Simulation summary

At the r2SCAN level, half-Heusler GaPtTa shows a calculated VBM–CBM gap of 1.26 eV.
According to r2SCAN+rVV10, AlBiBa3O3 (P2_1/m) has a calculated VBM–CBM gap of 1.29 eV.
At the HSE06+D3 level, ordered BeTe0.5Se0.5 (P-4m2) shows a calculated VBM–CBM gap of 2.50 eV.
At the r2SCAN level, ScMg8LiO10 (Cmmm) shows a calculated VBM–CBM gap of 4.75 eV.
According to HSE06, CsLaBe4N4 (P4/mcc) has a calculated VBM–CBM gap of 2.21 eV.
According to HSE06, CsNO2 (cesium nitrite) (P2_1/c) has a calculated VBM–CBM gap of 4.17 eV.
According to HSE06, Mo2AcRbO8 (I4/m) has a calculated VBM–CBM gap of 5.19 eV.
At the HSE06 level, MgLiCl3 (C2/m) shows a calculated VBM–CBM gap of 6.75 eV.
At the r2SCAN level, Al2LiPN4 (I-42m) shows a calculated VBM–CBM gap of 3.67 eV.
At the PBE level, Sn2PtIr (P-3m1) shows a calculated VBM–CBM gap of 0.00 eV.
According to HSE06, Y2O2(SeO3) (P21/m) has a calculated VBM–CBM gap of 5.66 eV.
According to r2SCAN, GaTi2N MAX phase has a calculated VBM–CBM gap of 0.00 eV.
According to HSE06, YRhO3 (R-3c) has a calculated VBM–CBM gap of 2.66 eV.
According to HSE06, SmSI-type hafnium nitride chloride has a calculated VBM–CBM gap of 3.22 eV. Experiment gives it a band gap of 3.5 eV (β, indirect, approximate).
At the HSE06 level, fluorite-type strontium chloride shows a calculated VBM–CBM gap of 6.67 eV. Experiment gives SrCl2 (Fm-3m) a band gap of 7.5 eV (Cl K and L2).
At the HSE06+D3 level, AsI3 (arsenic triiodide) (R-3) shows a calculated VBM–CBM gap of 2.77 eV. As measured, it has a band gap of 2.31 eV (90 K, indirect, optical absorption).